According to PBE0, SnHfS4 in P3m1, trigonal ((0001) in-plane biaxial strain of +1%) has a calculated smallest direct gap of 3.324 eV.

According to PBE, CuRuPCl in Pmm2 has a DOS within ~0.4 eV of E_F of 0.697 states/eV per atom.

Experiment gives CaSi2 (P-3m1) a = 3.85, c = 5.2 Å (diffraction). Experiment gives CaSi2 (C12, R-3m) a density of 2.5 g/cm³. At the PBEsol level, EuGe2-type calcium disilicide shows a mass density of 2.557 g cm⁻³, an avg. NN distance r_NN of 2.588 Å, a lattice parameter along the a axis of 3.878 Å, a cell parameter along the c axis of 4.800 Å and a shortest Ca nearest-neighbor distance of 2.996 Å.

At the HSE06@PBE level, Sn5MgO6 in P3m1, trigonal shows a calculated band gap E_g of 1.82 eV.

At the LDA level, cubic cesium thallium trichloride in Fm-3m, cubic (uniaxially strained by -3% along [111]) shows a cell volume per atom of 31.5 Å3/atom.

At the PBE level, a 2D form of tungsten(IV) oxide shows an electron affinity of 5.29 eV.

According to vdW-DF-cx, Ti3NbO8 in P2/m, monoclinic ((010) in-plane biaxial strain of -1%) (remark: doubtful) has a DOS within ~0.4 eV of E_F of 0.326 states/eV per atom.

At the PBEsol level, PdCo3 in Imm2, orthorhombic (opposite spins on successive (100) layers) shows a cell volume per atom of 11.7 Å3/atom.

At the r2SCAN level, HfZrVN3 in P3m1 (-1.6% biaxial strain in the (0001) plane) (remark: doubtful) shows a cell volume per atom of 10.6 Å3/atom.

As measured, unstrained SnS (alpha-SnS, orthorhombic Pnma) has a smallest direct gap of 1.39 eV (single crystal, 27 K, spectroscopic ellipsometry). At the PBEsol+SOC level, tin(II) sulfide in Fm-3m, cubic (at the lattice parameters of SnSe) (remark: doubtful: the gap is so narrow that the bands may be crossed or inverted) shows a calculated smallest direct gap of 0.103 eV.

According to GLLB-SC, Mg3F2Br4 in I4/mmm (-1.2% biaxial strain in the (001) plane) has a directional harmonic mean hole mass ⟨1/m_h*⟩⁻¹ of 1.443 m_e.

According to MACE-MPA-0 (machine-learned potential), SnPbTe2 in R-3m, rhombohedral has a cell volume per atom of 34.1 Å3/atom.

According to PBEsol, GaAlS3 in Cm has an enthalpy of formation of -0.84 eV/atom.

As measured, SiO2 (P6222) has a volume of 13.23 Å³/atom (diffraction). According to RPBE, beta-quartz silicon dioxide has a cell volume per atom of 14.2 Å3/atom.

At the LAK level, V2LiO5 in Pmmn, orthorhombic shows a largest local magnetic moment (spin contribution) of 0.581 Bohr magnetons.

In the lab, TiS (P63/mmc) shows a volume of 15.18 Å³/atom (diffraction). At the PET-OMAD-S (machine-learned potential) level, NiAs-type titanium(II) sulfide shows a cell volume per atom of 14.3 Å3/atom.

At the MACE-MPA-0 (machine-learned potential) level, cubic gallium(III) antimonide (uniaxially strained by +1% along [111]) shows an energy relative to the unstrained structure of 0.800 meV atom⁻¹ and an applied uniaxial stress (σ > 0 for tension) of 0.861 GPa.

According to PET-OMAD-S+D3(BJ) (machine-learned potential), Ga2AgLiO4 in P3m1, trigonal (uniaxially strained by -2.4% along [0001]) has a cell volume per atom of 11.6 Å3/atom.

At the PET-OMat-S (machine-learned potential) level, Ni2YGe2 in I4/mmm, tetragonal shows a cell volume per atom of 16.2 Å3/atom.

At the r2SCAN+rVV10 level, Ni4CoSi10 in R-3m, rhombohedral (remark: doubtful: it includes the strain energy of another functional's geometry) shows an enthalpy of formation of -0.39 eV/atom.

According to PET-MAD-S 1.6 (machine-learned potential), Ba2TiSnO6 in P4/mmm (+2.4% biaxial strain in the (001) plane, other dimensions held) has an energy relative to the unstrained structure of 17.50 meV atom⁻¹ and a ⟨σ_∥⟩ (tension positive) of 8.168 GPa.

At the PBEsol level, molybdenum monophosphide in P6_3/mmc, hexagonal (uniaxially strained by +1.5% along [1-100]) shows an energy relative to the unstrained structure of 2.661 meV atom⁻¹ and an applied uniaxial stress (σ > 0 for tension) of 4.111 GPa.

According to HSE06@PBE, KLiBr2 in P4/mmm, tetragonal has a calculated band gap E_g of 3.97 eV.

At the PBE level, GaInO3 in P63/mmc (on the lattice of ScInO3) shows a lowest optical-branch frequency at the BZ center (negative for an imaginary mode) of 73.28 cm⁻¹.

When unstrained S (Fddd) is measured, the volume is 25.76 Å³/atom (298 K, diffraction). According to PET-OMAD-S+D3(BJ) (machine-learned potential), S in P3221 (+0.75% biaxial strain in the (0001) plane) has a cell volume per atom of 21.1 Å3/atom.

At the MACE-MPA-0 (machine-learned potential) level, tetragonal lanthanum oxide chloride (remark: without LO-TO splitting) shows a highest Γ-point phonon frequency of 439 cm⁻¹.

According to PET-OMat-S (machine-learned potential), AlY5N6 in P-6m2, hexagonal has a cell volume per atom of 16.3 Å3/atom.

According to GFN1-xTB (tight binding), In2Ga3P5 in R3m, rhombohedral has an incompressibility of 71 GPa.

At the PBEsol level, Ca2Cu in Pnma shows a lattice parameter along the a axis of 5.942 Å, a b of 4.107 Å, a cell parameter along the c axis of 14.26 Å, a mass density of 2.743 g cm⁻³, an avg. NN distance r_NN of 2.796 Å and a shortest bond length from Ca to its first coordination sphere of 2.939 Å.

At the PBE level, GaIn4P5 in Imm2, orthorhombic (uniaxially strained by +1.5% along [001]) shows a cell volume per atom of 25.6 Å3/atom.

According to r2SCAN, Ag4Y3 in R-3, rhombohedral has a mass density of 7.185 g cm⁻³, an avg. NN distance r_NN of 2.928 Å, a lattice parameter along the a axis of 13.56 Å, a cell parameter along the c axis of 6.075 Å and a mean first-shell distance at the Ag site of 3.189 Å.

According to TPSS, Sn2AuPdAg4 in Pm, monoclinic has a calculated band gap E_g of 0.00 eV.